First-principles data

## chalcopyrite ZnSnSb2, (1 1 0) slab, slab thickness = 4.5 Å
r2SCAN results
ionization energy: 4.98 eV

## ST12 Ge, (0 0 1) slab, 8.9 Å layer with hydrogen surface passivation
PBE results
ionization energy: 5.14 eV

## CdZnS2 (P3m1), (11-20) slab, slab thickness = 5.9 Å
PBE results
ionization energy: 6.14 eV

## MoSeTe (P63mc), free-standing 2D crystal, 3L
PBE+D3(BJ) results
remark: doubtful
ionization energy: 5.44 eV

## W3S4Se2 (Cm), sheet, 1 layer
PBE+D3(BJ) results
remark: doubtful
ionization energy: 5.20 eV

## wolframite InTaO4 (P2/c), (010) surface, 5.8 Å film
r2SCAN results
ionization energy: 7.46 eV

## Ga2TeSe (R3m), sheet, 1 layer
PBE+D3 results
remark: doubtful
ionization energy: 5.41 eV

## Bi5SbSeTe8 (Cm), free-standing 2D crystal, 2L
PBE+D3(BJ) results
ionization energy: 4.92 eV

## Sn4Se5S3 (Cm), free-standing 2D crystal, 1 monolayer
HSE06@PBE results
remark: doubtful
ionization energy: 6.57 eV

## WSTe (Cm), free-standing 2D crystal, 2L
optB88-vdW results
remark: doubtful
ionization energy: 4.36 eV

## Zr4S6TeSe, sheet
PBEsol results
ionization energy: 5.51 eV

## Na3AlGeSe (Ima2), (0 1 0) slab, slab thickness = 13.8 Å
RPBE+D3 results
ionization energy: 2.54 eV

## CSi3 (P3m1), (11-20) surface, 6.7 Å film
LDA results
ionization energy: 4.79 eV

## HfZrS2Se2 (Cm), sheet, 3 layers
HSE06@PBE results
remark: doubtful
ionization energy: 6.18 eV

## Ge2NBr (Pmn21), free-standing 2D crystal, 2L
HSE06@PBE results
ionization energy: 5.48 eV

## Mg3H2Cl4 (I4/mmm), (1 0 0) slab, slab thickness = 14.6 Å
HSE06@PBE results
ionization energy: 8.27 eV

## zinc blende InSb (F-43m), (1 1 0) slab, slab thickness = 11.7 Å
TPSS results
ionization energy: 4.53 eV
measured: ionisation energy = 4.84 eV (single crystal, (110) face, 1x1 surface)

## K2NiF4-type Ba2PbO4, (0 0 1) slab, slab thickness = 13.4 Å
HSE06@PBE results
ionization energy: 5.23 eV

## HfSnO4 (P21/m), (0 1 0) slab, slab thickness = 6.9 Å
PBEsol results
ionization energy: 6.96 eV

## RbNaTiF6 (F-43m), (1 1 0) slab, slab thickness = 9.0 Å
PBE results
ionization energy: 8.32 eV

## rock salt LiH, (1 1 0) slab, slab thickness = 11.4 Å
r2SCAN results
ionization energy: 4.60 eV

## 2H-ScCuO2 (P63/mmc), (11-20) slab, slab thickness = 8.0 Å
r2SCAN results
ionization energy: 4.18 eV

## zinc blende CdTe (F-43m), (1 1 0) slab, slab thickness = 4.7 Å
PBE+D3(BJ) results
ionization energy: 5.40 eV
measured: ionisation energy = 5.78 eV ((110) face)

## ilmenite CdSnO3 (R-3), (0001) slab, slab thickness = 5.0 Å
PBEsol results
ionization energy: 6.13 eV